* C15 LaRu2 (Fd-3m): HSEsol formation energy -0.10 eV per atom
* calcite-type iron carbonate, cell and ions relaxed in r2SCAN+U: RPA cohesive energy 5.24 eV per atom
* bcc niobium: r2SCAN+D3 orientation-averaged shear modulus G 25.3 GPa, Young's modulus (isotropic average) 72.4 GPa, polycrystalline Poisson's ratio ν 0.433, elastic tensor component C11 262 GPa, elastic tensor component C12 141 GPa, elastic tensor component C13 141 GPa; vs experimental value: shear modulus = 38 GPa (bcc), Young's modulus = 104 GPa (bcc, polycrystal, 298 K, commercial purity), Poisson's ratio = 0.39 (bcc), C11 = 247 GPa (bcc), C12 = 134.5 GPa (bcc)
* orthorhombic RbCuZrS₃ (Cmcm): HSEsol formation energy -1.47 eV per atom
* orthorhombic BaLa₂In₂Se₇ (Pbam): HSE06 calculated direct band gap 1.60 eV
* uvarovite garnet Ca₃Cr₂Si₃O₁₂: B3LYP V/N 11.1 Å³/atom; vs experimental value: volume = 10.79 Å³/atom (diffraction)
* spinel silver molybdate: PBE+U (remark: without LO-TO splitting) top zone-centre optical mode 834 cm-1; vs experimental value: highest zone-centre phonon = 872 cm⁻¹ (powder, 295 K, micro-Raman)
* beta-pyrochlore CsOs₂O₆: LDA magnetic moment 0.00 μ_B/atom
* cubic TiFe (Pm3̄m): B3LYP bulk modulus K 201 GPa
* YVO4 (I41/amd): r2SCAN formation energy -3.27 eV per atom
* double perovskite lanthanum magnesium titanate: r2SCAN0 calculated Eg 6.12 eV
* half-Heusler HfNiSn (F-43m): r2SCANh calculated direct band gap 1.78 eV
* wurtzite zinc oxide: rVV10 formation energy -1.58 eV per atom; vs experimental value: formation enthalpy = -350 kJ/mol (wurtzite, 300 K)
* Heusler Ni₂MnSn: HSE06+D3 a 5.971 Å; vs experimental value: a = 6.048 Å (L2_1 (Heusler))
* gallium antimonide-I: HSE06+D3 Debye temp. 279 K; vs experimental value: Debye temperature = 269 K (zincblende, calorimetric, low-temperature limit)
* rhombohedral KBOC (R3m): r2SCAN0 calculated direct band gap 8.07 eV
* cubic cerium dialuminide (Fd3̄m): rev-vdW-DF2 magnetic moment 0.31 μ_B/atom
* double perovskite Sr₂YbNbO₆: HSE06+D3 formation energy -3.25 eV per atom
* zabuyelite (Li2CO3) (C2/c): HSE06 a 8.289 Å, b 4.961 Å, c lattice constant 6.256 Å, interaxial angle β 114.14 deg; vs experimental value: a = 8.345, b = 4.975, c = 6.16 Å (4 K, neutron powder diffraction, on the paper's own axes)
* tephroite (manganese orthosilicate): PBE (remark: in its own antiferromagnetic order) magnetic moment 0.00 μ_B/atom
* orthorhombic molybdenum diiodide (Cmce): LDA formation energy -0.39 eV per atom; vs experimental value: formation enthalpy = -105 kJ/mol
* trigonal Rb₃Sb₂Br₉ (P3̄m1): PBE0 calculated direct band gap 3.15 eV; vs experimental value: optical gap = 2.48 eV
* matlockite-type barium chloride fluoride (P4/nmm): PBE+D3 a 4.385 Å, c lattice constant 7.255 Å; vs experimental value: a = 4.394 Å
* cubic Ce₃Pd₃Bi₄ (I4̄3d): BLYP a 10.336 Å; vs experimental value: a = 10.058 Å (cubic Y3Sb4Au3 type, XRD)
* α-arsenic tritelluride (C2/m): revTPSS a 14.545 Å, b 4.008 Å, c lattice constant 9.832 Å, interaxial angle β 94.18 deg; vs experimental value: a = 14.4 Å (300 K, on the paper's own axes)
* monoclinic Rb₃Nb₂AsSe₁₁ (Cc): BEEF-vdW V/N 32.3 Å³/atom; vs experimental value: volume = 29.12 Å³/atom (diffraction)
* orthorhombic chromium(II) chloride (Pnnm): B3LYP a 6.717 Å, b 7.206 Å, c lattice constant 3.492 Å; vs experimental value: a = 6.624, b = 5.974, c = 3.488 Å (X-ray powder diffraction, on the paper's own axes)
* chalcopyrite ZnGeP2 (I-42d): r2SCAN0 calculated Eg 2.69 eV; vs experimental value: band gap = 2.2 eV (chalcopyrite, 298 K)
* trigonal EuZn₂P₂ (P3̄m1): r2SCANh V/N 19.9 Å³/atom
* pyrite-type nickel diselenide: BEEF-vdW, with its ensemble's spread formation energy -0.18 eV per atom; vs experimental value: formation enthalpy = -26 kcal/mol (298 K)
* monoclinic Cs₃Nb₂AsSe₁₁ (Cc): LAK formation energy -0.88 eV per atom
* SrCu2O2 (I41/amd), on the r2SCAN structure: LAK calculated direct band gap 2.24 eV; vs experimental value: band gap = 3.3 eV (tetragonal, direct)